Ag5S4Sb [#36] was studied in RPBE (remark: it relaxed far from the starting structure), where its atomic volume equals 25 Å³ per atom. Experiment gives it a volume of 20.87 Å³/atom (diffraction). GeIr [#62] was studied in LAK, where its atomic volume equals 16 Å³ per atom. In the lab, it shows a volume of 15.37 Å³/atom (diffraction). Within vdW-DF3-opt2, S3SnZr [#62] is found to have an atomic volume of 24 Å³ per atom. Experiment gives it a volume of 23.63 Å³/atom (295 K, diffraction). Within PBE+U, CdI2-type Br2Co is found to have an atomic volume of 30 Å³ per atom. Within HSE06+D3, YbCd6 [I23] is found to have an atomic volume of 22 Å³ per atom. Experiment gives it a volume of 22.76 Å³/atom (diffraction). Al3LiN4Sr [#2] was studied in rev-vdW-DF2, where its atomic volume equals 12 Å³ per atom. Within DFT-HSE06, B20 AlPt is found to have an atomic volume of 14 Å³ per atom. Within r2SCANh, B5BaKO9 [#14] is found to have an atomic volume of 12 Å³ per atom. Measurements on it find a volume of 12.29 Å³/atom (296 K, diffraction). CoGa2O4 [Imma] was studied in DFT-PBE, where its atomic volume equals 11 Å³ per atom. Within DFT-PBEsol, tetragonal BH4K is found to have an atomic volume of 12 Å³ per atom. When it is measured, the volume is 12.01 Å³/atom (diffraction). AgInTe2 [I-42d] was studied in DFT-HSE06, where its atomic volume equals 34 Å³ per atom. Measurements on AgInTe2 (I-42d) find a volume of 33.02 Å³/atom (diffraction). Within vdW-DF3-opt2, AsCuPbS3 [#31] is found to have an atomic volume of 22 Å³ per atom. Experiment gives it a volume of 22.49 Å³/atom (diffraction).